First-principles data

Formula	Space group	System	Method	Remark	Result	experimental value
lanthanum nickel copper silicide (LaNiCuSi2)	-	slab model of the (100) surface, thickness ≈ 8 Å, indices referred to the ordered cell, Zn substituted for the outermost Cu	PBEsol	-	workfunction 4.00 eV	-
Co2AlSi2	P-3m1	Ni substituting for Co, 1 in 18	r2SCAN+rVV10	doubtful: it includes the strain energy of another functional's geometry	substitution energy -0.26 eV	-
Si	P2_1/m	-	r2SCAN+rVV10	-	calculated lowest direct band-gap energy E_dir 0.416 eV	Si (phase not stated): smallest direct gap 3.4 eV (4.2 K, at the Γ point)
stannite Cu2ZnGeSe4	-	P_Zn, sublattice concentration 1/4	HSE06	doubtful: a missing or small moment may come from starting with too little spin, or none	calculated highest occupied to lowest unoccupied eigenvalue gap 0.000 eV	-
Cu6InSn intermetallic	P-6m2	-	PBEsol	-	D(E) averaged from about 0.2 eV below to about 0.2 eV above E_F 0.308 states/eV per atom; G_Hill 42.57 GPa; Young's modulus (Voigt–Reuss–Hill average) 114.9 GPa; elastic stiffness constant C11 161.9 GPa; elastic stiffness constant C12 98.76 GPa; elastic stiffness constant C13 104.8 GPa	-
Ta3Cr intermetallic	Fm-3m	-	r2SCAN-L	-	calculated band gap 0.00 eV	-
hafnium aluminum arsenide (Hf6AlAs2)	P-62m	-	PET-OMat-S (machine-learned potential)	-	elastic stiffness constant C44 76.77 GPa; ω_max(Γ) of the simulation cell 440.9 cm^-1; Voigt-Reuss-Hill Poisson ratio ν_VRH 0.291; speed of sound (longitudinal, polycrystalline) 4.249 km/s; polycrystalline shear wave velocity 2.307 km/s; Debye characteristic temperature from elastic data 283.8 K	-
VCo7 intermetallic	P-6m2	-	PBEsol	doubtful	D(E) averaged from about 0.4 eV below to about 0.4 eV above E_F 1.102 states/eV per atom; spin polarisation in the vicinity of the Fermi level -23.99 %; maximum local spin moment 1.492 Bohr magnetons	-
Ti4Nb3Pt2	P-3m1	-	r²SCAN	-	atomic volume 16.2 Å^3/atom	-
wakefieldite (YVO4)	-	-	HSE06	-	atomic volume 13.3 Å^3/atom	volume 13.28 Å³/atom (diffraction)
strontium calcium nickel boride (Sr2CaNi7B2)	C2/m	Pt_Ni (6-fold site), sublattice concentration 1/21	PBEsol	-	D(E) averaged from about 0.4 eV below to about 0.4 eV above E_F 0.371 states/eV per atom	-
AuAlSeS	Cm	-	LDA	-	E_mix (ref. AuAlS2 and AuAlSe2, both R-3m) 6.064 meV/atom	-
rhodium nickel germanide (Rh4Ni3Ge)	I4/mmm	(1 0 0)-oriented surface, 7.6 Å slab	r²SCAN	doubtful	surface energy 2.07 J/m^2	-
iron gallium silicide (Fe2GaSi)	P4/mmm	Co_Fe, sublattice concentration 1/16	PBEsol	-	D(E) averaged from about 0.4 eV below to about 0.4 eV above E_F 0.790 states/eV per atom; maximum local spin moment 0.000 Bohr magnetons	-
rubidium lithium rhodium hydride (Rb2LiRhH6)	P-3m1	(11-20)-oriented surface, 8.9 Å slab	HSE06	-	ionisation energy 5.33 eV	-
Mn	R-3m	(0001) surface, 9.9 Å film	PBEsol	-	D(E) averaged from about 0.2 eV below to about 0.2 eV above E_F 1.295 states/eV per atom	-